Calculated properties

Compound & Space group & System & experimental value & Theory & Remark & Volume per atom [Å3/atom] \\
\hline
NiAs-type NiTe & P63/mmc & -1% uniaxial strain along [0001] & unstrained NiTe (P63/mmc): volume = 18.45 Å³/atom (diffraction) & DFT (LDA) & - & 17 \\
ordered CoGe$_{0.25}$Si$_{0.75}$ & R3, no. 146 & +1.5% (0001) biaxial strain & - & GFN1-xTB (tight binding) & - & 12 \\
CoNiCuSn & P21/m & -0.75% uniaxial strain along [001] & - & DFT-PBE & - & 13 \\
TaCoNiAl & P4mm, no. 99 & - & - & DFT-PBE & - & 13 \\
Cu2InGaSe4 & I-4 & +4.5% uniaxial strain along [001] & - & DFT-PBEsol & - & 23 \\
ilmenite-type MnNiO$_{3}$ & R$\bar{3}$, no. 148 & -2.4% (11$\bar{2}$0) biaxial strain & - & MACE-MPA-0+D3(BJ) (machine-learned potential) & - & 10 \\
Ge$_{5}$C$_{3}$ & Amm2, no. 38 & at 10 GPa & - & DFT-PBE & - & 14 \\
MgGeN2 & R3m & at 10 GPa & - & PET-OMAD-S (machine-learned potential) & - & 11 \\
BeS$_{2}$ & Cccm, no. 66 & +3% (001) biaxial strain & - & SCAN & - & 21 \\
CdSnO$_{3}$ & R32, no. 155 & +3% (11$\bar{2}$0) biaxial strain & - & MACE-MPA-0 (machine-learned potential) & - & 14 \\
NbMoCN & P3m1, no. 156 & +2.4% (0001) biaxial strain & - & DFT-PBE & - & 11 \\
monoclinic InSe & C2/m, no. 12 & - & - & r2SCAN+D3(BJ) & - & 27 \\
Gd2YO2 & I4/mmm & - & - & DFT-PBEsol & - & 25 \\
Ag$_{2}$CoSn & P4/nmm, no. 129 & - & - & PET-OMAD-S (machine-learned potential) & - & 16 \\
TiMoN2 & Pmm2 & - & - & DFT-PBEsol & - & 10 \\
In$_{2}$Ga$_{4}$ScAlO$_{12}$ & P1, no. 1 & - & - & MACE-MPA-0 (machine-learned potential) & doubtful: it relaxed to a cell whose proportions differ from the given one's by over 8% & 12 \\